Computed values

Compound & Space group & Case & Theory & Cell volume per atom [Å3/atom] & experiment \\
\hline
ordered In$_{0.375}$Ga$_{0.5}$Al$_{0.125}$Se & P3m1 & [1$\bar{1}$00] axis strained uniaxially by +2% & MACE-MPA-0+D3(BJ) (machine-learned potential) & 26.9 & - \\
SnCu$_{2}$Ir & R3m & at 2.5 gigapascals & LDA & 13.8 & - \\
rock-salt NaBr & Fm-3m & -3.6% biaxial strain in the (001) plane & CHGNet 0.3.0 (machine-learned potential) & 26.5 & unstrained NaBr (Fm-3m): volume = 26.64 Å³/atom (diffraction) \\
IrRu & C2/m & - & PET-OMat-S (machine-learned potential) & 14.1 & - \\
purple plague (AuAl2) & Fm-3m & +1% uniaxial strain along [111] & optB88-vdW & 19.2 & unstrained AuAl2 (Fm-3m): volume = 18.00 Å³/atom (diffraction) \\
SnSi$_{5}$ & Imm2 & (001) plane strained biaxially by -3% & GFN1-xTB (tight binding) & 22.6 & - \\
FeOF & Pmn2$_{1}$ & (001) plane strained biaxially by -3.6% & r2SCAN & 10.6 & - \\
2H-MoTe2 & P63/mmc & +3.6% uniaxial strain along [1-100] & rVV10 & 27.1 & unstrained MoTe2 (P63/mmc): volume = 24.96 Å³/atom (diffraction) \\